DFT results

hybrid DFT (HSE06) run on RuS2 (Pnnm) finished: calculated least direct gap = 2.31 eV [experiment: RuS2 (Pa-3): smallest direct gap = 1.85 eV]
hybrid DFT (HSE06) run on Lu2Cu2O5 (Pna21) finished: calculated least direct gap = 3.66 eV
DFT (r2SCAN) run on (0001) W2OsN surface (P-6m2) finished: work function = 5.57 eV
r²SCAN, harmonic run on Nb2N (Pnnm) finished: lowest optical phonon at Γ (negative if imaginary) by r2SCAN = 150 cm⁻¹, highest phonon at Γ without the LO shift by r2SCAN = 572 cm⁻¹, lowest phonon among the waves that double the cell (negative if imaginary) by r2SCAN = 112 cm⁻¹, most imaginary phonon (negative, or 0 if there is none) by r2SCAN = 0 cm⁻¹, top of the phonon spectrum by r2SCAN = 578 cm⁻¹, mean phonon frequency by r2SCAN = 309 cm⁻¹
DFT (r2SCAN) run on HfTi3W2Al2 (Pn-3m) finished: calculated band gap = 0.00 eV
DFT (r2SCAN) run on V4Tc3Ni (Im-3m) finished: magnetic moment = 0.28 μB/atom
DFT (r2SCAN) run on (10-14) ErHgSn surface (P63/mmc) finished: surface energy = 0.85 J/m2
hybrid DFT (HSE06) run on NiTi3O7 (P21/m), treated as non-magnetic finished: volume = 13.1 Å³/atom
r²SCAN+U run on O3-type NaCoO2, temperature: 300 finished: lattice thermal conductivity along c at 300 K by the Boltzmann equation in r2SCAN+U = 16.12 W/(m K) [experiment: thermal conductivity = 37 W/(m K) (in the basal plane, 300 K)]
hybrid DFT (HSE06) run on TiOS (I4/m), temperature: 300 finished: lattice thermal conductivity along c at 300 K by the Boltzmann equation in HSE06 = 4.96 W/(m K)
DFT (r2SCAN) run on (0001) AlSi2ON3 surface (P63/m) finished: surface energy = 2.42 J/m2
a thermal average over PBEsol's bands (fitted to HSE06's) run on BN (P63/mmc), carriers: holes finished: holes' conductivity mass on HSE06's bands = 1.630 mₑ
r²SCAN+rVV10 run on K2PrSbS4 (P21) finished: bulk modulus = 32 GPa
hybrid DFT (HSE06) run on K2I4O11 (C2/c) finished: calculated least direct gap = 5.30 eV, density = 3.46 g/cm³
DFT-PBEsol run on Fe2CoCuBe4 (P4/mmm) finished: phonon-limited resistivity at 300 K along the best direction = 15.67 μΩ cm, size of the mean spin polarisation of a current that phonons alone scatter = 0.00 %, largest spin polarisation along any direction of a current that phonons alone scatter = 0.00 %
DFT (r2SCAN) run on SrGe2As2 (P42mc) finished: magnetic moment = 0.00 μB/atom